Calculated properties

With DFT (PBEsol), we obtain for monoclinic Ga₄SbP₃As₂ (Cm, No. 8) a length of lattice vector a of 12.75 Å, a cell length b of 3.949 Å, a c lattice constant of 10.33 Å, a density of 4.706 g/cm³, an average nearest-neighbour interatomic distance of 2.410 Å and a β (conventional cell) of 119.2 degrees.
Calculations on WMo7Ir5Pt3 (Pm) (-1% uniaxial strain along [001]) with DFT (PBE) yield a density of states N(E) averaged over approximately E_F ± 0.4 eV of 0.591 states/eV per atom.
With GLLB-SC, we obtain for trigonal AlBN₂ (P3m1, No. 156) (-3% biaxial strain in the (0001) plane) a calculated band gap of 5.4 eV.
Calculations on rhombohedral MoTaC₂ (R3̄m, No. 166) with WC yield a density of states N(E) averaged over approximately E_F ± 0.2 eV of 0.438 states/eV per atom and an avg. Fermi velocity v_F of 5.886 10⁵ m/s.
Experimentally, Ge (Fd-3m) has a volume of 22.63 Å³/atom (298 K, diffraction). Calculations on germanium-II with DFT (PBEsol) yield an atomic volume of 19 Å³/atom.
With r2SCAN meta-GGA, we obtain for monoclinic TiHf₂GeO₈ (P2, No. 3) an atomic volume of 12 Å³/atom.
When Mg2SnO4 (Fd-3m) is measured, the density is 4.74 g/cm³. With DFT (PBE), we obtain for orthorhombic magnesium orthostannate (Pbam, No. 55) a length of lattice vector a of 5.209 Å, a cell length b of 9.943 Å, a c lattice constant of 3.108 Å, a density of 4.772 g/cm³ and an average nearest-neighbour interatomic distance of 2.051 Å.
With DFT-LDA, we obtain for cubic perovskite rubidium lead tribromide a hole effective mass (harmonic mean over directions) of 0.114 m_e.
Experiment gives SrKCO3F (P-6m2) an optical gap of 6.36 eV (single crystal, UV transmission cut-off wavelength). With HSE06 hybrid DFT, we obtain for hexagonal SrKCO₃F (P6̄m2, No. 187) a calculated band gap of 5.8 eV.
When Cd0.6Zn0.4O (alloy, Fm-3m) is measured, the optical gap is 3.0 eV (film, Transmission and reflection). With r2SCAN meta-GGA, we obtain for Cd3Zn2O5 (R-3m) a calculated band gap of 0.3 eV.
In the lab, AlNi2Ti (Fm-3m) shows a = 5.87 Å and a density of 6.38 g/cm³ (DO3). With DFT (PBEsol), we obtain for Heusler AlNi₂Ti a length of lattice vector a of 5.826 Å, a density of 6.458 g/cm³ and an average nearest-neighbour interatomic distance of 2.523 Å.
Calculations on La2C3 (I-43d) (-0.5% uniaxial strain along [111]) with DFT (PBE) yield a shortest C–neighbor distance in the first coordination shell of 1.331 Å and a longest C bond length in the first coordination shell of 1.331 Å.
With WC, we obtain for orthorhombic Ti₃HfSi₄ (Pmmm, No. 47) an atomic volume of 15 Å³/atom.
Calculations on Ca6BiSbN2 (Fm-3m) with r2SCAN meta-GGA yield an atomic volume of 23 Å³/atom.
Calculations on monoclinic ScInO₃ (C2/m, No. 12) (on the lattice of InGaO3) with HSE06 hybrid DFT yield a calculated smallest direct gap of 5.217 eV.
Calculations on trigonal AlInYN₃ (P3m1, No. 156) with PBEsol+SOC yield a m_e* of 0.43 m_e.